DFT results

Formula	Space group	Method	Computed band gap [eV]	observed
BiMo2S2	P2_1/m	r²SCAN	0.00	-
ordered K0.5Na0.5AlSi	P4mm	r²SCAN	0.00	-
Fr2S2	Immm	HSE06	2.31	-
Mn2PaO6	I4/mmm	HSE06	0.00	-
TiTe2 (titanium ditelluride)	P6_3mc	HSE06	0.00	TiTe2 (P-3m1): band gap = 0 eV (metallic, no gap)
Li2CdRuF8	Cmmm	HSE06	2.92	-
AgMo2SbO8	I-4	r²SCAN	2.08	-
Sb2AsP	Cm	r2SCAN+rVV10	0.19	-
Sr5PbO6	C2/m	HSE06	4.18	-
K4Ru2OBr10	I4/mmm	HSE06	1.44	-
KRhO2	P6_3/mmc	HSE06	3.23	-
Cs3Pb2NpS6	C2/m	r2SCAN+rVV10	0.83	-
Rb2AgAsS4	Fddd	HSE06	2.72	-
NaPuCl5	C2/c	HSE06	2.37	-
ordered BaAg2Sb0.5As1.5	P-4m2	HSE06	0.00	-
Cs2AgGdBr6	Fm-3m	HSE06	4.54	-
La3BiS6	Cmc21	r2SCAN+rVV10	1.80	-
MgScO(BO3)	Pnma	r²SCAN	5.10	-
ZrZnSb2	Amm2	HSE06	0.00	-
ordered In0.25Ga0.75N	Cm	GW (G0W0@r2SCAN)	2.31	In0.25Ga0.75N (alloy, wurtzite, P63mc): band gap = 2.71 eV (film, spectroscopic ellipsometry)
C17H14O6	P-1	r2SCAN+rVV10	2.43	-
(N2H5)(BF4)	C2/c	r2SCAN+rVV10	6.97	-
C11H14BCoF4	Cc	r2SCAN+rVV10	2.73	-
CaYbInS4	Pnma	HSE06	2.20	-
Na3ScPu2S6	C2/m	HSE06	2.45	-
LiLaPH	P4/nmm	HSE06	0.94	-
Pu3BrCl7	P3m1	HSE06	0.14	-
TlZrS2Cl	P2_1/m	HSE06	1.87	-
K2NaNpSe4	P2/m	HSE06	0.93	-
SnTaV2O8	Cmmm	r2SCAN+U	0.00	-
PdSiSe3	C2/m	r2SCAN+rVV10	1.13	-
CF4 (tetrafluoromethane)	C2/c	HSE06	12.15	-